First-principles data

When SrNi2GaAl in I-4m2 is calculated with r2SCAN, the calculated band gap is 0.00 eV.
We ran r2SCAN on CoPtNiSi3 in No. 25 (-3.6% uniaxial deformation along [100], cell otherwise fixed) and found that its calculated band gap is 0.00 eV.
We ran GFN1-xTB (tight binding) on Ti2Se3 in R-3m (+2% uniaxial strain along [11-20], other dimensions held) and found that its calculated band gap is 0.00 eV.
We ran r2SCAN+D3(BJ) on CS14 in No. 166 (under 1 GPa) and found that its calculated band gap is 2.54 eV.
We ran SCAN+rVV10 on Na2ScCrO4 in No. 10 and found that its calculated band gap is 2.70 eV.
When Sn2GeSiP4 in I-4 is calculated with LDA, the calculated band gap is 0.00 eV.
We ran PBEsol on TiRu6Ge6 in No. 191 (at the lattice parameters of TiCo6Ge6) and found that its calculated band gap is 0.00 eV.
When Hf2AuAl in I4/mmm is calculated with rSCAN, the calculated band gap is 0.00 eV.
We ran PBEsol on NiPtBi3 in P21/m (at 4 GPa) and found that its calculated band gap is 0.00 eV.
We ran DD-RSH-CAM on elemental nitrogen (N) in No. 71 and found that its calculated band gap is 14.90 eV. Measurements on N2 (Pa-3) find an optical gap of 8.5 eV (film, 6 K, VUV absorption).
When BaZrIrAl in No. 216 is calculated with HSE06, the calculated band gap is 0.34 eV.
We ran HSE06 on Cd2LaRh in No. 63 and found that its calculated band gap is 0.00 eV.
When AuAg4 in No. 71 is calculated with HSE06, the calculated band gap is 0.00 eV.
We ran HSE06 on LaMgPS in No. 166 and found that its calculated band gap is 2.03 eV.
When Ta2W3Ru4 in P-3m1 is calculated with HISS, the calculated band gap is 0.00 eV.
When LaYCu4Si4 in No. 65 is calculated with HISS, the calculated band gap is 0.00 eV.
We ran HSE03 on HfVSe3Te in No. 6 and found that its calculated band gap is 0.00 eV.
When Ga4NAs3 in Cm (at 10 GPa) is calculated with r2SCAN, the calculated band gap is 0.00 eV.
When calcium dioxide (CaO2) in No. 141 is calculated with AM05, the calculated band gap is 0.00 eV.
We ran r2SCAN on Cu2NiSnO4 in No. 10 (++−− spin pattern) and found that its calculated band gap is 0.93 eV.
When SrAuSn2 in No. 63 is calculated with SCAN, the calculated band gap is 0.00 eV.
When HgIn4As4Se in R3m (+0.75% shear strain between [0001] and [1-100]) is calculated with HSE06, the calculated band gap is 0.27 eV.
We ran HSE06 on Ti5Al2C3 MAX phase (+2% (11-20) biaxial strain) and found that its calculated band gap is 0.00 eV.
We ran GLLB-SC on ZrPt2S6 in No. 12 (-1% uniaxial strain parallel to [010]) and found that its calculated band gap is 1.74 eV.